Q: What does DFT (PBEsol) give for α-Ti in P63/mmc?
A: The crystal density is 4.750 g/cm^3, the avg. NN distance r_NN is 2.840 Å, the unit-cell parameter a is 2.903 Å, the c-axis length is 4.587 Å and the minimum distance from Ti to any other atom is 2.840 Å.
Experimentally, it has a density of 4.5 g/cm³ (298 K) and a = 2.95, c = 4.683 Å (α, hcp).

Task: estimate the SevenNet-l3i5+D3(BJ) (machine-learned potential) result for B2GaInN4 in No. 111.
Answer: elastic stiffness coefficient c44 112.2 GPa

Task: estimate the MACE-MPA-0 (machine-learned potential) result for Au2NiPdSn4 in No. 164 (biaxially strained by +2.4% in the (0001) plane).
Answer: atomic volume 22.0 Å3/atom

Task: estimate the DFT (PBE) result for Ti3Pt3Ni2 in Ibam.
Answer: largest local spin magnetic moment μ_spin 0.000 Bohr magnetons

Task: estimate the PBE+D3(BJ) result for S4Se4Sn3V in No. 164.
Answer: unit-cell parameter a 3.656 Å, c-axis length 23.23 Å, crystal density 5.256 g/cm^3 and avg. NN distance r_NN 2.588 Å

Task: estimate the DFT (PBE) result for InN4Sc2Y in No. 119 (biaxially strained by +1.5% in the (001) plane).
Answer: theoretical VBM–CBM gap 0.72 eV

Task: estimate the DFT (PBE) result for CuNiRu2 in No. 166.
Answer: near-Fermi-level density of states (DOS, window half-width ≈ 0.2 eV) 1.276 states/eV per atom and mean Fermi velocity ⟨v_F⟩ 3.161 10⁵ m/s

Task: estimate the DFT (PBEsol) result for HfO8Ti3 in No. 10 (remark: doubtful: it includes the strain energy of another functional's geometry).
Answer: formation enthalpy -3.16 eV per atom

Task: estimate the DFT (PBEsol) result for Al in Fm-3m (+1% uniaxial strain along [111]).
Answer: unit-cell parameter a 4.019 Å, crystal density 2.761 g/cm^3, avg. NN distance r_NN 2.829 Å, distance from aluminum to the closest atom in its first coordination shell 2.829 Å, distance from Al to its farthest first-shell neighbor 2.855 Å and mean ε_trans -0.335 %
Experimentally, unstrained Al (Fm-3m) has a density of 2.7 g/cm³ (cast). Experimentally, unstrained Al (fcc, Fm-3m) has a = 4.05 Å (298 K, X-ray diffraction).

Task: estimate the DFT (PBEsol) result for Si2N2O in Cmc21 (+1% uniaxial strain along [001]).
Answer: static k value 6.2
As measured, Si2N2O (Cmc21) has a static permittivity of 6.1 (ceramic, sintered with lithium oxide additive).

Q: What does DFT (PBEsol) give for Al2Ba3O8Ti in No. 8 (biaxially strained by +1% in the (001) plane)?
A: The atomic volume is 14.8 Å3/atom.

Task: estimate the PET-MAD-S 1.6 (machine-learned potential) result for L12 LaSn3 in No. 221 (+2.25% axial strain in the [001] direction).
Answer: lowest ω_opt(Γ) (< 0 if imaginary) 34.11 cm^-1

Q: What does DFT (r2SCAN) give for AgCoO2 in No. 166?
A: The lowest ω_opt(Γ) (< 0 if imaginary) is 87.64 cm^-1.

Q: What does PET-OMat-S (machine-learned potential) give for YSc2In3N6 in C2 (remark: without LO-TO splitting)?
A: The ω_max(Γ) is 573 cm^-1.

Q: What does DFT (PBE) give for AgAl4Au in No. 66?
A: The near-Fermi-level density of states (DOS, window half-width ≈ 0.4 eV) is 0.336 states/eV per atom.

Task: estimate the PBE+U result for MgMnO2 in No. 141.
Answer: largest local spin magnetic moment μ_spin 4.590 Bohr magnetons

Q: What does rev-vdW-DF2 give for Al4LaTi in No. 191 (+3% axial strain in the [11-20] direction)?
A: The near-Fermi-level density of states (DOS, window half-width ≈ 0.2 eV) is 0.667 states/eV per atom, the strain-induced change in total energy is 6.988 meV/atom and the uniaxial stress σ (positive in tension) is 3.717 GPa.

Task: estimate the DFT (PBE) result for CoFe2Mn in No. 47 (remark: doubtful).
Answer: crystal density 8.406 g/cm^3, avg. NN distance r_NN 2.479 Å, unit-cell parameter a 2.499 Å, b lattice parameter 3.555 Å, c-axis length 5.016 Å and ⟨d_NN⟩ (Co site, 12-fold coordination) 2.499 Å

Q: What does DFT (PBE) give for Cu2InO4Sc in No. 10 (biaxially strained by +1% in the (001) plane) (remark: doubtful)?
A: The hole eff. mass (directional harmonic avg.) is 3.930 m₀.

Task: estimate the DFT-LDA result for SiI4 in P-43m.
Answer: theoretical VBM–CBM gap 1.63 eV

Task: estimate the DFT (r2SCAN) result for rutile O2Ti in No. 136.
Answer: atomic volume 10.5 Å3/atom
As measured, O2Ti (P42/mnm) has a volume of 10.39 Å³/atom (300 K, diffraction).

Task: estimate the DFT (PBEsol) result for FeAsS in P21/c.
Answer: distance from sulfur to the closest atom in its first coordination shell 2.159 Å and distance from S to its farthest first-shell neighbor 2.390 Å

Task: estimate the PBEsol+SOC result for α-Sn.
Answer: near-Fermi-level density of states (DOS, window half-width ≈ 0.2 eV) 0.082 states/eV per atom

Q: What does DFT (r2SCAN) give for CaF2-type CoSi2?
A: The elastic stiffness coefficient c44 is 101.5 GPa.
Experiment gives it a C44 of 84 GPa (single crystal, 298 K, ultrasonic).